Computed values

Crystal & Space group & Case & Theory & Remark & Cell volume per atom [Å^3/atom] & experimental value \\
\hline
C$_{10}$H$_4$Sb$_2$S$_2$ & P2$_1$/c & - & rVV10 & - & 14 & - \\
MnCo4Ge6 & I-42m & - & r2SCAN & - & 14 & - \\
Ti2SnN & P63/mmc & -1% biaxial strain in the (0001) plane & PET-MAD-S 1.6 (machine-learned potential) & - & 14 & - \\
silver indium ditelluride (AgInTe$_2$) & Amm2 & - & SevenNet-l3i5 (machine-learned potential) & - & 35 & AgInTe2 (I-42d): volume 33.02 Å³/atom (diffraction) \\
intermetallic AlCu$_5$ & P2/m & - & EAM (force field) & - & 13 & - \\
pentaerythritol (C$_5$H$_{12}$O$_4$) & - & at 2 GPa & r²SCAN+D3(BJ) & - & 7 & C5H12O4 (I-4) at ambient pressure: volume 7.49 Å³/atom (15 K, diffraction) \\
intermetallic TaCu$_3$Al$_2$ & P6$_3$/mmc & - & r²SCAN+rVV10+SOC & - & 13 & - \\
intermetallic Co$_2$MnAl$_4$ & I4mm & - & HSE06 & not the ground state; doubtful & 13 & - \\
magnesium cadmium mercury telluride (MgCdHg$_2$Te$_4$) & Pmm2 & - & HSE06 & - & 35 & - \\
Cd$_8$SeS$_3$Te$_4$ & Pm & - & r2SCAN & - & 31 & - \\
Al$_3$Ga$_5$N$_4$Sb$_4$ & R3m & - & r2SCAN & - & 18 & - \\
Ti4PbSn & P-6m2 & - & LDA & - & 17 & - \\